First-principles data

When monoclinic RbKPdBrCl<sub>3</sub> [Pm] is calculated with HSE, the density is 2.975 g/cm³, the mean distance to the nearest neighbour is 2.627 Å, the lattice constant a is 7.220 Å, the lattice constant b is 4.326 Å, the lattice constant c is 7.465 Å and the β of the conventional cell is 92.72 °. When WIr2 [Cmcm] is calculated with HSE, the calculated band gap is 0.00 eV. We ran r²SCAN on trigonal Sn<sub>4</sub>Ge<sub>7</sub>C [P3m1] and found that its volume is 24.9 Å³/atom. We ran r²SCAN on rhombohedral Ti<sub>2</sub>CuAl<sub>3</sub> [R-3m] and found that its energy of formation is -0.45 eV/atom. When trigonal NiCu<sub>2</sub> [P-3m1] (+2.25% uniaxial strain along [11-20]) is calculated with r²SCAN, the mean transverse strain is -0.710 %. We ran GGA-PBEsol on BeAg2SiTe4 [I-4] and found that its elastic constant C13 is 44.80 GPa, its elastic constant C33 is 66.29 GPa, its elastic constant C44 is 27.53 GPa, its Poisson's ratio (Hill average) is 0.327, its longitudinal speed of sound in a polycrystal is 3.744 km/s and its transverse speed of sound in a polycrystal is 1.897 km/s. When orthorhombic W<sub>2</sub>TiMoSe<sub>8</sub> [Pmm2] (+0.75% shear strain between [010] and [100]) is calculated with HSEsol+SOC, the calculated band gap is 0.00 eV. When tetragonal YTi<sub>2</sub>Al<sub>4</sub> [I4/mmm] is calculated with DFT-LDA, the energy of formation is -0.45 eV/atom. We ran GGA-PBEsol on triclinic Ga<sub>4</sub>Te<sub>3</sub>Se<sub>3</sub> [P1] (at 8 GPa) and found that its lowest optical phonon at the zone centre (negative if imaginary) is 41.69 cm⁻¹. We ran vdW-DF3-opt2 on Au2Ga2S3Se [R3m] (remark: doubtful: it includes the strain energy of another functional's geometry) and found that its energy of formation is -0.16 eV/atom. When rhombohedral Lu<sub>2</sub>RuNi<sub>3</sub> [R-3m] (-3.6% biaxial strain in the (10-10) plane, other dimensions held) is calculated with GGA-PBEsol, the lowest optical phonon at the zone centre (negative if imaginary) is 117.0 cm⁻¹. We ran MACE-MPA-0 (machine-learned potential) on monoclinic HgAlSBr [Cm] (remark: doubtful: it relaxed to a cell whose proportions differ from the given one's by over 8%; without LO-TO splitting) and found that its top optical phonon is 484 cm-1. We ran non-SCC DFTB (tight binding) on 27R-SiC [R3m] (+1.5% uniaxial strain along [1-100]) and found that its energy relative to the unstrained cell is 3.122 meV/atom and its uniaxial stress, positive in tension is 6.150 GPa. We ran GGA-PBEsol on cubic Al<sub>3</sub>Ga [Pm-3m] and found that its volume is 16.4 Å³/atom. We ran r²SCAN on orthorhombic KNa<sub>2</sub>CdH<sub>5</sub> [Immm] and found that its mean electron mass is 0.39 m_e. When tetragonal CsZnAs [P4/nmm] is calculated with BEEF-vdW, the lowest optical phonon at the zone centre (negative if imaginary) is 47.68 cm⁻¹. We ran PET-OMAD-S (machine-learned potential) on monoclinic Sc<sub>2</sub>S<sub>3</sub> [C2/m] and found that its volume is 20.4 Å³/atom. We ran WC on tetragonal TaVWRu [P4mm] (-3% uniaxial strain along [110]) and found that its density of states within about 0.2 eV of the Fermi level is 0.521 states/eV per atom and its mean Fermi velocity is 3.324 10⁵ m/s. When HfZrTi2S8 [P3m1] (-3% uniaxial strain along [11-20]) is calculated with r2SCAN+D3(BJ), the volume is 20.4 Å³/atom. When TiCu2Al [Fm-3m] (-1% biaxial strain in the (110) plane) is calculated with PBEsol+DMFT, the largest lasting moment of a d shell in the paramagnet is 0.112 μB, the largest instantaneous moment of a d shell is 1.659 μB and the mass enhancement of the quasiparticles is 1.144. When tetragonal Mg<sub>4</sub>SrEr [I-4m2] is calculated with r2SCAN+SOC (remark: doubtful: it includes the strain energy of another functional's geometry), the energy of mixing from Mg2Sr and Mg2Er in the Fd-3m structure is 28.55 meV/atom. When trigonal Hg<sub>3</sub>Se<sub>2</sub>Te [P3m1] is calculated with r²SCAN, the density is 7.785 g/cm³, the mean distance to the nearest neighbour is 2.705 Å, the lattice constant a is 4.463 Å, the lattice constant c is 21.94 Å and the mean distance from the Hg site to its 4 nearest neighbours is 2.738 Å. When Ba2ScO4 [I4/mmm] is calculated with AM05, the density of states within about 0.2 eV of the Fermi level is 1.181 states/eV per atom. We ran GGA-PBEsol on hexagonal LiAgTe [P-6m2] (remark: without LO-TO splitting) and found that its top optical phonon is 174 cm-1. When Bi2O2Se [I4/mmm] (-3% biaxial strain in the (110) plane) is calculated with PET-MAD-S 1.6 (machine-learned potential), the volume is 17.8 Å³/atom. Experiment gives unstrained Bi2O2Se (I4/mmm) a volume of 18.49 Å³/atom (diffraction). When Sr2ScO3H [I4mm] (on the lattice of Sr2AlO3H) is calculated with r²SCAN, the mean distance to the nearest neighbour is 2.126 Å and the mean distance from the Sc site to its 5 nearest neighbours is 1.937 Å. When rhombohedral ZrTa<sub>3</sub>O<sub>6</sub> [R-3] is calculated with r²SCAN, the energy of formation is -2.87 eV/atom. We ran r²SCAN on Pt2IBr3 [P1] (-3% biaxial strain in the (001) plane) and found that its longest distance from I to its first shell of neighbours is 2.617 Å and its strain normal to the (001) plane is 3.700 %. We ran GGA-PBEsol on trigonal TiPb<sub>2</sub>O<sub>6</sub> [P-31m] and found that its elastic constant C13 is 121.8 GPa, its elastic constant C33 is 196.9 GPa, its elastic constant C44 is 102.0 GPa, its Poisson's ratio (Hill average) is 0.302, its longitudinal speed of sound in a polycrystal is 5.694 km/s and its transverse speed of sound in a polycrystal is 3.034 km/s. We ran r2SCAN+D3(BJ) on orthorhombic MgLuAlO<sub>4</sub> [Imma] and found that its lowest optical phonon at the zone centre (negative if imaginary) is 74.14 cm⁻¹, its mean electronic relative permittivity is 3.340 and its long-wavelength refractive index (mean over directions) is 1.828. When Pt5InGa [P4/mmm] is calculated with r²SCAN (remark: doubtful), the resistivity from phonons at 300 K (in the basal plane) is 17.16 μΩ cm. We ran DFT-LDA on tetragonal Hg<sub>3</sub>SSe<sub>2</sub> [I-4m2] and found that its volume is 27.0 Å³/atom.